Calculated properties

According to SCAN0, orthorhombic CsMg₃CdSb₃ in Pmm2 has a calculated lowest direct band-gap energy E_dir of 1.974 eV.
According to r2SCAN+rVV10, rhombohedral Nb₄W₂CoNi in R-3m (-1% biaxial strain in the (0001) plane) has a DOS near E_F (about ±0.2 eV) of 0.852 states/eV per atom, a spin polarization near E_F of 1.69 % and a largest single-site spin moment (m_max) of 1.609 Bohr magnetons.
According to r2SCAN+rVV10, trigonal V₄ZrS₁₀ in P-3m1 (-1% biaxial strain in the (0001) plane) has a mean atomic volume of 18.3 Å^3/atom.
Measurements on Kr (solid, Fm-3m) at ambient pressure find an exciton binding energy of 1.5 eV (single crystal, n=1 Frenkel exciton) and a refractive index of 1.367 (at 589 nm, 67 K). According to HSE06+BSE, Kr in Fm-3m (at 6 GPa) has a lowest direct exciton binding energy of 0.850 eV, an E_opt (first bright exciton) of 8.323 eV and a RI at 589 nm (incl. excitons) of 1.729.
At the HSE level, tetragonal Al₃B₂P₅ in I-4m2 (on the lattice of Al3B2As5) shows an average nearest-neighbour interatomic distance of 2.286 Å and a ⟨d⟩ from the P site to its 4 NNs of 2.311 Å.
At the r²SCAN level, rhombohedral ordered Hg₀.₂₅Zn₀.₇₅Se₀.₅Te₀.₅ in R3m shows a mean atomic volume of 27.2 Å^3/atom.
At the GGA-PBEsol level, monoclinic PbHg₃Te₄ in Cm shows a mass density of 7.318 g/cm3, an average nearest-neighbour interatomic distance of 2.862 Å, a unit-cell edge length a of 13.36 Å, a lattice parameter b of 9.612 Å, a unit-cell parameter c of 4.663 Å and a lattice angle β of the conventional cell of 90.35 °.
At the r2SCAN+D3(BJ) level, monoclinic C₇Br₅N in Pc (remark: doubtful) shows a m_h* (harmonic average over directions) of 2.050 m0.
In the lab, UHg2 (P6/mmm) shows a formation enthalpy of -3.9 kcal/mol. At the PET-OMat-S (machine-learned potential) level, hexagonal UHg₂ in P6/mmm shows a formation enthalpy of 0.11 eV per atom.
According to r²SCAN, Sr2Au10AlGa in P-4m2 (-2% uniaxial strain along [001]) (remark: doubtful) has an energy difference ΔE with respect to the unstrained lattice of 3.696 meV per atom.
At the r²SCAN level, orthorhombic Bi₃NbO₇ in C222₁ (+1.6% biaxial strain in the (010) plane) shows a longest O–X distance (X = first-shell neighbor) of 2.480 Å and an ε_⊥ (normal to the (010) plane) of -1.391 %.
According to HSE, tetragonal Ru₃CoNiAl₅ in P4mm (at 8 GPa) has a calculated band gap of 0.00 eV.
Experiment gives unstrained SiC (F-43m) a volume of 10.35 Å³/atom (diffraction). At the GFN1-xTB (tight binding) level, 3C-SiC in F-43m (+1% biaxial strain in the (111) plane) shows a mean atomic volume of 11.5 Å^3/atom.
According to r²SCAN, rhombohedral Nb₆Pt₇ in R-3m has a wavenumber of the lowest-lying optical phonon at the Brillouin zone centre (negative if imaginary) of 21.87 1/cm.
According to r²SCAN, RbVP2O8 in C2/m (remark: doubtful) has a m_h* (harmonic average over directions) of 2.976 m0.
At the MACE-MPA-0 (machine-learned potential) level, tetragonal EuPdGe₃ in I4mm shows a formation enthalpy of -0.59 eV per atom.
According to vdW-DF-cx, orthorhombic Sc₄CoPt₃ in Pmm2 (remark: doubtful: the smearing may have much effect on the result) has a total magnetic moment per atom of 0.00 μ_B/atom.
At the r2SCAN+D3(BJ) level, tetragonal IrSi₄O₁₀ in P4/ncc shows a formation enthalpy of -2.42 eV per atom.
When TiAu (Pm-3m) is measured, the volume is 17.23 Å³/atom (diffraction). At the GGA-PBEsol level, B19 TiAu martensite shows a mean atomic volume of 16.2 Å^3/atom.
According to r²SCAN, tetragonal Nb₃B₂ in P4/mbm (+1.2% biaxial strain in the (001) plane) has a mean atomic volume of 12.9 Å^3/atom.
According to HSE, orthorhombic CuNiO₂ in Pmmm has a DOS near E_F (about ±0.4 eV) of 0.200 states/eV per atom.
According to r²SCAN, Ba4Au2BiP in Pmmm has a Debye temperature derived from elastic moduli of 170.8 K.
At the GGA-PBEsol level, orthorhombic Al₆AsSb₅ in Pmm2 shows a calculated band gap of 0.78 eV.
When InP (F-43m) is measured, the volume is 25.27 Å³/atom (diffraction). At the r²SCAN level, rock-salt indium monophosphide shows a mean atomic volume of 20.7 Å^3/atom.
At the r²SCAN level, ScSiIO6 in P312 shows a m_h* (harmonic average over directions) of 0.792 m0 and an optical transition energy (median) of 5.203 eV.
According to HSE, trigonal ordered Ba₀.₅Sr₀.₅Co₂O₄ in P-3 (-3% uniaxial strain along [0001]) has a total magnetic moment per atom of 0.00 μ_B/atom.
At the HSE level, tetragonal Pt₃PdCo₄ in P4mm (spins ferromagnetic) shows a total magnetic moment per atom of 1.22 μ_B/atom.
At the LDA level, orthorhombic In₂CuMnS₄ in Pmm2 shows a total magnetic moment per atom of 0.52 μ_B/atom.
According to r²SCAN, AgZn2GaO4 in I-42m has a formation enthalpy of -1.47 eV per atom.
According to r²SCAN, Ba3Sc2Cu2O5S2 in I4/mmm (-0.5% biaxial strain in the (110) plane) has a m_h* (harmonic average over directions) of 1.288 m0, an energy difference ΔE with respect to the unstrained lattice of 0.584 meV per atom and an average of the two in-plane principal stresses (tension taken as positive) of -0.896 GPa.
According to SevenNet-0 (machine-learned potential), monoclinic ordered MgGeP₁.₅As₀.₅ in Pm (-3% uniaxial strain along [001]) has an energy difference ΔE with respect to the unstrained lattice of 2.796 meV per atom and an axial stress under uniaxial loading (tensile positive) of -1.243 GPa.
At the SOGGA11 level, ilmenite-type zinc tin trioxide in R-3 shows a mean atomic volume of 11.9 Å^3/atom.